Experimentally, ZrSrO3 (Pnma) at ambient pressure has a volume of 13.79 Å³/atom (diffraction). We ran PET-OMat-S (machine-learned potential) on tetragonal ZrSrO3 (No. 99) (P = 9 GPa) and found that its atomic volume is 13.8 A^3/atom. We ran PBE+U on KFeSiO4 (Pna21) and found that its atomic volume is 16.1 A^3/atom. In experiments on BiPt (P63/mmc), the volume is 22.13 Å³/atom (diffraction). When NiAs-type BiPt is calculated with PET-MAD-S 1.6 (machine-learned potential), the atomic volume is 23.1 A^3/atom. When orthorhombic GaAlAsP (No. 25) is calculated with r²SCAN, the atomic volume is 21.6 A^3/atom. Experiment gives unstrained KSbSe2 (P-1) a volume of 30.48 Å³/atom (diffraction). When KSbSe2 (P2/c) (+1.5% uniaxial strain along [001]) is calculated with GGA-PBE, the atomic volume is 34.9 A^3/atom. When monoclinic GeSiN2O (No. 8) (uniaxial strain ∥ [100]: -1.5%) is calculated with PET-MAD-S 1.6 (machine-learned potential), the atomic volume is 12.6 A^3/atom. We ran r2SCAN+D4 on rhombohedral AlGaNP (No. 160) (P = 5 GPa) and found that its atomic volume is 14.4 A^3/atom. When CdAs (Pbca) (-0.8% biaxial strain in the (001) plane) is calculated with GGA-PBEsol, the atomic volume is 23.2 A^3/atom.